Simulation summary

PBE run on AuAg2Sn in Ama2 finished: density of states within about 0.2 eV of the Fermi energy = 0.268 states/eV per atom
r²SCAN run on rock salt SiC in Fm-3m finished: density of states within about 0.2 eV of the Fermi energy = 0.130 states/eV per atom
LDA run on Cu3Se2 in P-42_1m, +2% (001) biaxial strain finished: density of states within about 0.2 eV of the Fermi energy = 0.821 states/eV per atom
PBE run on HfAl in P-6m2, uniaxial strain ε = -1% along [1-100] finished: density of states within about 0.2 eV of the Fermi energy = 1.104 states/eV per atom, average electron speed at the Fermi level = 3.727 10⁵ m/s, strain energy = 0.353 meV per atom, σ_uniaxial (tensile > 0) = -0.506 GPa
PBE run on TiNiSi2 in Pmn2_1, +1.6% (001) biaxial strain, out-of-plane dimension fixed finished: density of states within about 0.2 eV of the Fermi energy = 0.381 states/eV per atom
LDA run on tetragonal WSi2, uniaxially strained by -3.6% along [001], zero transverse strain finished: density of states within about 0.2 eV of the Fermi energy = 0.081 states/eV per atom
rev-vdW-DF2 run on ordered NbS1.5Se0.5 in P3m1 finished: density of states within about 0.2 eV of the Fermi energy = 0.901 states/eV per atom
LDA run on Fe7Ni in C2/m finished: density of states within about 0.2 eV of the Fermi energy = 1.208 states/eV per atom, spin polarisation near the Fermi level = 8.93 %, maximum local spin moment = 1.973 μB
LDA run on CsCeO2 in P4/mmm (remark: doubtful) finished: density of states within about 0.2 eV of the Fermi energy = 1.173 states/eV per atom, spin polarisation near the Fermi level = 56.15 %
PBEsol run on TiMoS3Te in P3m1 finished: density of states within about 0.2 eV of the Fermi energy = 0.626 states/eV per atom, spin polarisation near the Fermi level = 32.74 %, maximum local spin moment = 0.300 μB
PBE run on AgCu2Al in R-3m finished: density of states within about 0.2 eV of the Fermi energy = 0.279 states/eV per atom
LDA run on MoSn2Se6 in C2/m, same cell size and shape as MoSn2S6 finished: density of states within about 0.2 eV of the Fermi energy = 0.570 states/eV per atom, maximum local spin moment = 0.000 μB
PBE run on ordered Sn0.375Si0.125Ge0.5 in P3m1, +1.5% (0001) biaxial strain, out-of-plane dimension fixed finished: density of states within about 0.2 eV of the Fermi energy = 0.083 states/eV per atom, strain energy = 4.538 meV per atom, avg. in-plane stress (+ = tension) = 1.789 GPa
BLYP run on ZrNbIr2 in Pm, same cell size and shape as ZrNbNi2 finished: density of states within about 0.2 eV of the Fermi energy = 0.616 states/eV per atom, average electron speed at the Fermi level = 4.402 10⁵ m/s
PBE+D3 run on rock salt AgF (remark: doubtful) finished: density of states within about 0.2 eV of the Fermi energy = 0.152 states/eV per atom
PBEsol run on LaBiGa2S6 in P4/mmm, same cell size and shape as LaYGa2S6 finished: density of states within about 0.2 eV of the Fermi energy = 0.248 states/eV per atom
WC run on Li2CuO2 in C2/c, uniaxial strain ε = -1.5% along [100] finished: density of states within about 0.2 eV of the Fermi energy = 0.596 states/eV per atom
PBEsol run on RuCo3 in R-3m, -1% (0001) biaxial strain finished: density of states within about 0.2 eV of the Fermi energy = 1.343 states/eV per atom, average electron speed at the Fermi level = 3.074 10⁵ m/s, spin polarisation near the Fermi level = -33.75 %, maximum local spin moment = 1.606 μB, strain energy = 4.242 meV per atom, avg. in-plane stress (+ = tension) = -6.096 GPa
PBE run on ScTi3N4 in Pm-3m, -1% (001) biaxial strain finished: density of states within about 0.2 eV of the Fermi energy = 0.378 states/eV per atom, strain energy = 4.086 meV per atom, avg. in-plane stress (+ = tension) = -6.438 GPa
PBE run on MnRu6Al in P4/mmm finished: density of states within about 0.2 eV of the Fermi energy = 1.154 states/eV per atom, spin polarisation near the Fermi level = 7.21 %, maximum local spin moment = 2.127 μB
PBE run on RhPt in R-3m, strained +1.2% in shear between [1-100] and [11-20] finished: density of states within about 0.2 eV of the Fermi energy = 1.796 states/eV per atom, average electron speed at the Fermi level = 4.093 10⁵ m/s, strain energy = 0.609 meV per atom, stress in shear = 1.135 GPa
PBE run on WNiGe in P4/nmm finished: density of states within about 0.2 eV of the Fermi energy = 0.376 states/eV per atom
LAK run on GaGe2SbTe5 in P3m1 finished: density of states within about 0.2 eV of the Fermi energy = 0.271 states/eV per atom
PBEsol run on ordered Hf0.5Ti0.5N in P-6m2, strained +0.75% in shear between [11-20] and [1-100] finished: density of states within about 0.2 eV of the Fermi energy = 0.273 states/eV per atom, strain energy = 0.347 meV per atom, stress in shear = 1.442 GPa
PBE run on Mg5LaY4 in P4/mmm, uniaxial strain ε = -0.5% along [100] finished: density of states within about 0.2 eV of the Fermi energy = 1.236 states/eV per atom, strain energy = 0.031 meV per atom, σ_uniaxial (tensile > 0) = -0.094 GPa
PBE run on hexagonal MnCoGe, +2.4% (0001) biaxial strain, out-of-plane dimension fixed finished: density of states within about 0.2 eV of the Fermi energy = 0.758 states/eV per atom, spin polarisation near the Fermi level = -7.95 %, maximum local spin moment = 2.862 μB, strain energy = 17.96 meV per atom, avg. in-plane stress (+ = tension) = 9.293 GPa [lab value: MnCoGe (hexagonal Ni2In-type, P63/mmc): ordered moment = 2.4 μB (for Mn, NMR)]
PBEsol run on AgNiAl2 in P-6m2 (remark: doubtful) finished: density of states within about 0.2 eV of the Fermi energy = 0.353 states/eV per atom
optB88-vdW run on rock salt TiN in Fm-3m, +2.25% (001) biaxial strain, out-of-plane dimension fixed finished: density of states within about 0.2 eV of the Fermi energy = 0.466 states/eV per atom, average electron speed at the Fermi level = 6.460 10⁵ m/s, strain energy = 19.77 meV per atom, avg. in-plane stress (+ = tension) = 13.87 GPa
LDA (VWN) run on Co2HfSi2 in I4/mmm, -2.4% (001) biaxial strain finished: density of states within about 0.2 eV of the Fermi energy = 0.431 states/eV per atom
PBE run on LiIn7 in P-6m2 finished: density of states within about 0.2 eV of the Fermi energy = 0.417 states/eV per atom
PBE run on CuFeP in P-62m finished: density of states within about 0.2 eV of the Fermi energy = 0.509 states/eV per atom, spin polarisation near the Fermi level = 5.85 %, maximum local spin moment = 1.937 μB
PBE run on Ba2TiVS6 in P-3m1, -1% (0001) biaxial strain (remark: doubtful) finished: density of states within about 0.2 eV of the Fermi energy = 0.339 states/eV per atom, spin polarisation near the Fermi level = 48.26 %